With DFT (PBEsol), we obtain for tetragonal Cd2SSe [P4/mmm, No. 123] (+1% biaxial strain in the (001) plane) (remark: doubtful) a DOS within ~0.2 eV of E_F of 0.118 states/eV per atom.

Calculations on α-Mg3Sb2 with DFT (PBEsol) yield an elastic constant C44 of 17.16 GPa, an isotropic Poisson ratio (VRH) of 0.314, a polycrystalline longitudinal sound velocity of 4.179 km/s, a transverse sound velocity v_t of the polycrystalline aggregate of 2.175 km/s and a Debye temperature from elastic constants of 245.2 K. In experiments on it, the longitudinal speed of sound is 3.79 km/s, the transverse speed of sound is 1.984 km/s (polycrystal, resonant ultrasound spectroscopy) and the Debye temperature is 241 K (single crystal, calorimetric, T^3 term of low-temperature heat capacity).

Calculations on orthorhombic Mg6SiSnGe [Imm2, No. 44] (+1.6% biaxial strain in the (010) plane) with DFT (PBE) yield an a of 4.698 Å, a unit-cell parameter b of 6.481 Å, a lattice parameter c of 14.04 Å, a volumetric mass density of 2.838 g/cc, a mean nearest-neighbour (NN) spacing of 2.806 Å and a minimum first-shell distance around Ge of 2.808 Å.

With revPBE, we obtain for rutile MgF2 [P42/mnm, No. 136] a calculated bandgap of 7.30 eV. As measured, MgF2 (P42/mnm) has a band gap of 12.2 eV.